PET-OMat-S (machine-learned potential) predicts that Fe3Co2Pt in P-3m1 has a mean atomic volume of 12.5 Å^3/atom.

PBE+D3(BJ) gives W2Mo2S3Se5 in P3m1 (+0.75% biaxial strain in the (0001) plane) an a-axis length of 3.253 Å, a unit-cell edge length c of 24.90 Å, a crystal density of 7.647 g/cm³, an average nearest-neighbor distance ⟨dNN⟩ of 2.474 Å, a minimum distance from Mo to its nearest neighbors of 2.414 Å and a longest center-to-vertex distance in the Mo coordination polyhedron of 2.530 Å.

rev-vdW-DF2 gives Cs2AlGaS4 in C2 (-2.4% biaxial strain in the (001) plane) a computed bandgap energy of 3.10 eV.

GFN1-xTB (tight binding) predicts that GeSi9 in I-4m2, No. 119 (+1.6% uniaxial strain along [100]) has a harmonic mean of the directional hole effective masses of 0.296 m_e, a strain energy of 2.068 meV per atom and a uniaxial stress σ (positive in tension) of 1.845 GPa.

r²SCAN predicts that MoAg in Cmmm (-1.6% biaxial strain in the (100) plane) has a mean atomic volume of 16.1 Å^3/atom.

PET-OMAD-S (machine-learned potential) gives VMo3C2 in Pc, No. 7 (-2% biaxial strain in the (001) plane) a mean atomic volume of 11.5 Å^3/atom.

PBE+U gives K2MnSn2O6 in C222_1, No. 20 a largest atomic spin magnetic moment of 4.570 Bohr magnetons.

When unstrained PtSi (Pnma) is measured, the volume is 14.79 Å³/atom (diffraction). SevenNet-0 (machine-learned potential) predicts that orthorhombic platinum silicide in Pnma, No. 62 (-1% biaxial strain in the (001) plane) has a mean atomic volume of 15.3 Å^3/atom.